DFT results

According to PBE+D3(BJ), Mo3ReS5Se3 in Pm (+1.5% biaxial strain in the (001) plane, other dimensions held) has an average DOS within approximately ±0.4 eV of the Fermi level of 0.289 states/eV per atom, a strain-induced change in total energy of 5.253 meV per atom and a ⟨σ$_{∥}$⟩ (tension positive) of 3.274 GPa.

At the GGA-PBEsol level, Na6SbBi in P-6m2 (on the lattice of Na6AsBi) shows a Hill-averaged shear modulus G$_{H}$ of 14.48 GPa, a Hill Young's modulus E$_{H}$ of 36.66 GPa, a C$_{11}$ of 53.44 GPa, a C$_{12}$ of 20.17 GPa and a C$_{13}$ of 7.45 GPa.

At the GGA-PBE level, wurtzite InP in P63mc shows a volume per atom of 26.4 Å³/atom. As measured, InP (F-43m) has a volume of 25.27 Å³/atom (diffraction).

At the MACE-MPA-0 (machine-learned potential) level, rhombohedral LiBiSe$_{2}$ in R$\bar{3}$m shows a volume per atom of 24.6 Å³/atom.

According to PET-OMat-S (machine-learned potential), cubic VCoSi in F$\bar{4}$3m ((001)-plane biaxial strain: +3%) has a volume per atom of 13.8 Å³/atom. Experimentally, unstrained VCoSi (Pnma) has a volume of 12.23 Å³/atom (293 K, diffraction).

According to PET-OMat-S (machine-learned potential), trigonal InGaNSb in P3m1 has an E$_{form}$ of 0.06 eV atom⁻¹.

At the LDA level, cubic Ba$_{2}$OsGaO$_{6}$ in Fm$\bar{3}$m (remark: not the ground state; doubtful: it includes the strain energy of another functional's geometry) shows an E$_{form}$ of -2.33 eV atom⁻¹.

According to LDA, Sn2TiZrO6 in P4/mmm has a reciprocal of the direction-averaged inverse hole effective mass of 0.355 m_e.

At the GGA-PBE level, trigonal ordered PbZnSe0.5S0.5Te in P3m1 shows a reciprocal of the direction-averaged inverse hole effective mass of 0.526 m_e.

According to CHGNet 0.3.0+D3(BJ) (machine-learned potential), trigonal WSSe in P$\bar{3}$m1 (uniaxial strain ε = -1.5% along [11$\bar{2}$0]) has a volume per atom of 18.6 Å³/atom.

At the GGA-PBEsol level, brookite TiO$_{2}$ ((010)-plane biaxial strain: -1.6%) shows a volume per atom of 10.5 Å³/atom. In experiments on unstrained TiO2 (Pbca), the volume is 10.72 Å³/atom (diffraction).

According to PBE+U, tetragonal Eu$_{3}$SrF$_{4}$Br$_{4}$ in P4mm has an E$_{form}$ of -3.35 eV atom⁻¹.

At the PBE0 level, rhombohedral Al$_{2}$CS in R3m (uniaxial strain ε = -1% along [11$\bar{2}$0]) shows a calculated minimum direct band gap of 3.276 eV.

According to PET-OMat-S (machine-learned potential), AlTaO4 in Cmc21 has a volume per atom of 12.2 Å³/atom. As measured, AlTaO4 (C2/m) has a volume of 11.73 Å³/atom (diffraction).

According to HSE06, a sheet of BiIn$_{3}$Se$_{2}$Te$_{4}$ (remark: doubtful) has an electron affinity of 4.70 eV.

At the rev-vdW-DF2 level, Sn2SeTe in Amm2 (+1.5% biaxial strain in the (001) plane) shows a strain-induced change in total energy of 4.410 meV per atom and a ⟨σ$_{∥}$⟩ (tension positive) of 1.667 GPa.

According to GGA-PBEsol, trigonal InScN$_{2}$ in P3m1 (cell parameters taken from InAlN$_{2}$) (remark: without LO-TO splitting) has an ω$_{max}$(Γ) of 685 cm⁻¹.

According to GGA-PBE, tetragonal AgInMo$_{2}$O$_{8}$ in I$\bar{4}$ (15 GPa) has a lattice constant a of 5.016 Å, a c-axis length of 10.73 Å, a ρ$_{calc}$ of 6.678 g/cc, an average nearest-neighbor distance of 1.874 Å, a minimum distance from O to its nearest neighbors of 1.791 Å and a d$_{max}$ from O to its first coordination shell of 1.791 Å.

According to GGA-PBE, orthorhombic Pt$_{2}$GeSi in Pmc2$_{1}$ ((001)-plane biaxial strain: -2%) (remark: doubtful: the k-mesh, or the interpolation on it, may be too coarse) has an average DOS within approximately ±0.2 eV of the Fermi level of 0.247 states/eV per atom.

At the HSE06+D3(BJ)-ATM level, orthorhombic Cu$_{2}$CdSnTe$_{2}$S$_{2}$ in Fmm2 (under biaxial strain of +3% in the (001) plane, other dimensions fixed) shows a calculated minimum direct band gap of 0.429 eV.

At the GFN1-xTB (tight binding) level, Ti2CN in P4/mmm (+1.5% biaxial strain in the (100) plane) shows a strain-induced change in total energy of 6.447 meV per atom and a ⟨σ$_{∥}$⟩ (tension positive) of 6.473 GPa.

According to GGA-PBEsol, ZB InAs (uniaxial strain ε = -1.5% along [111]) has a strain-induced change in total energy of 1.616 meV per atom and a uniaxial tensile stress (negative in compression) of -1.264 GPa.

At the PET-OMat-S (machine-learned potential) level, monoclinic ZrTi$_{2}$Mo$_{2}$N$_{5}$ in C2/m shows a lowest zone-centre optic mode frequency (negative when imaginary) of -95.93 cm⁻¹.

At the PET-OMAD-S (machine-learned potential) level, cubic Na$_{3}$BiSe$_{4}$ in I$\bar{4}$3m (remark: without LO-TO splitting) shows an ω$_{max}$(Γ) of 201 cm⁻¹.

At the PET-OMat-S (machine-learned potential) level, Rh2O3 in R-3c (+3% biaxial strain in the (0001) plane, other dimensions held) (remark: without LO-TO splitting) shows an ω$_{max}$(Γ) of 532 cm⁻¹.

At the r²SCAN level, orthorhombic HfMoTi$_{2}$O$_{8}$ in Cmmm shows a volume per atom of 11.2 Å³/atom.

At the PBE+D3(BJ) level, trigonal WMoSe$_{3}$Te in P3m1 shows a volume per atom of 20.8 Å³/atom.

At the SevenNet-0 (machine-learned potential) level, trigonal Co$_{2}$NiSn$_{6}$ in P$\bar{3}$m1 shows a lowest zone-centre optic mode frequency (negative when imaginary) of 49.16 cm⁻¹.

According to GGA-PBE, rhombohedral Al$_{4}$HfZrC$_{5}$ in R3m ((0001)-plane biaxial strain: -1.6%) has an average DOS within approximately ±0.4 eV of the Fermi level of 0.155 states/eV per atom, a strain-induced change in total energy of 9.183 meV per atom and a ⟨σ$_{∥}$⟩ (tension positive) of -7.894 GPa.

At the GGA-PBE level, cubic VAg$_{3}$ in Pm$\bar{3}$m (uniaxial strain ε = +1% along [111]) shows a calculated band gap E$_{g}$ of 0.00 eV.

At the r²SCAN level, tetragonal CoNiSi$_{4}$ in P4/mmm (6 GPa) shows an average DOS within approximately ±0.2 eV of the Fermi level of 0.167 states/eV per atom.

At the r²SCAN level, orthorhombic Ag$_{3}$CuIn$_{4}$ in Pmm2 ((001)-plane biaxial strain: -0.75%) shows an average DOS within approximately ±0.2 eV of the Fermi level of 0.321 states/eV per atom, a strain-induced change in total energy of 0.905 meV per atom and a ⟨σ$_{∥}$⟩ (tension positive) of -0.683 GPa.